DFT results

With TASK, we obtain for rhodium replacing tantalum in double perovskite strontium aluminum tantalate (space group Fm-3m) (sublattice concentration 1/4) a computed widest gap near the Fermi level of 2.254 eV and a computed gap between filled and empty levels of 0.000 eV.
As measured, MgMoO4 (C2/m) has an optical gap of 4.97 eV (the energy at which the edge's Urbach tails converge, from 100 to 500 K, by optical absorption, on a single crystal). Calculations on Pd substituting for Mo (site 2 of 2) in β-MgMoO4 (space group C2/m) (1 in 4) with r²SCAN+rVV10 (remark: doubtful) yield a computed widest gap near the Fermi level of 1.724 eV.
Calculations on antimony replacing bismuth (3-fold site) in Bi2AsS2 (space group C2/m) (with 8.33% antimony) with AM05 yield a computed widest gap near the Fermi level of 0.236 eV and a computed gap between filled and empty levels of 0.236 eV.
With HSE06+SOC, we obtain for vanadium replacing cadmium (site 3 of 4) in MgCd2STe2 (space group Cm) (sublattice concentration 1/12) a computed widest gap near the Fermi level of 1.222 eV, a computed gap between filled and empty levels of 1.222 eV, a net spin moment of the cell of 3.001 μB, a largest spin moment on one atom of 2.629 μB and a largest orbital moment on one atom, in size of 0.015 μB.
With DFT-HSE06, we obtain for cadmium replacing silver (site 2 of 2) in MgAg2SnSe4 (space group I-4) (sublattice concentration 1/8) a computed widest gap near the Fermi level of 1.038 eV and a computed gap between filled and empty levels of 0.000 eV.
Experimentally, GaTaO4 (P2/c) has a band gap of 4.61 eV (powder, diffuse reflectance). With DFT-HSE06, we obtain for wolframite-type gallium tantalate a computed widest gap near the Fermi level of 5.200 eV and a computed gap between filled and empty levels of 5.200 eV.
With DFT-HSE06, we obtain for a neutral As interstitial in SrAs (space group Immm) (32-atom cell) a computed widest gap near the Fermi level of 0.262 eV and a computed gap between filled and empty levels of 0.000 eV.
Calculations on thallium replacing zinc in ZnN6 (space group C2) (sublattice concentration 1/4) with HSEsol (remark: doubtful: the cell isn't fully relaxed) yield a computed widest gap near the Fermi level of 2.684 eV, a computed gap between filled and empty levels of 0.840 eV, a net spin moment of the cell of 1 μB and a largest spin moment on one atom of 0.209 μB.
With PBE0, we obtain for neutral hydrogen in an interstitial position in MgZnGa2Al2O8 (space group Imm2) (supercell of 28 atoms) a computed widest gap near the Fermi level of 3.366 eV, a computed gap between filled and empty levels of 3.366 eV, a net spin moment of the cell of 1 μB and a largest spin moment on one atom of 0.341 μB.
As measured, undoped Cu2CdGeS4 (Pmn21) has a band gap of 2.04 eV (powder, external quantum efficiency edge). Calculations on bismuth replacing germanium in wurtzite-stannite copper cadmium germanium sulfide (space group Pmn21) (sublattice concentration 1/4) with DFT (LDA) yield a computed widest gap near the Fermi level of 0.694 eV and a computed gap between filled and empty levels of 0.000 eV.
With vdW-DF, we obtain for bromine replacing tellurium in RbSbTe2 (space group R-3m) (sublattice concentration 1/14) a computed widest gap near the Fermi level of 0.765 eV and a computed gap between filled and empty levels of 0.000 eV.
Calculations on As substituting for N (site 1 of 4) in Y3Sc5N8 (space group C2/m) (1 in 16) with DFT-r2SCAN yield a computed widest gap near the Fermi level of 0.211 eV and a computed gap between filled and empty levels of 0.211 eV.
In the lab, undoped YCuOSe (P4/nmm) shows an optical gap of 2.58 eV (polycrystal, bulk). Calculations on Li substituting for Cu in YCuOSe (space group P4/nmm) (1 in 8) with DFT-HSE06 yield a computed widest gap near the Fermi level of 2.588 eV and a computed gap between filled and empty levels of 2.588 eV.
With B1WC, we obtain for Rb substituting for K in K2SrCd2O4 (space group C2/m) (1 in 6) a computed widest gap near the Fermi level of 2.669 eV and a computed gap between filled and empty levels of 2.669 eV.
With DFT-HSE06, we obtain for neutral oxygen in an interstitial position in Pb4SeTe3 (space group Pmmm) (supercell of 32 atoms) a computed widest gap near the Fermi level of 1.051 eV and a computed gap between filled and empty levels of 1.051 eV.
With DFT-r2SCAN, we obtain for a neutral Se vacancy in Cd4MnSe4Te (space group I-4) (30-atom cell) a computed widest gap near the Fermi level of 1.533 eV and a computed gap between filled and empty levels of 1.533 eV.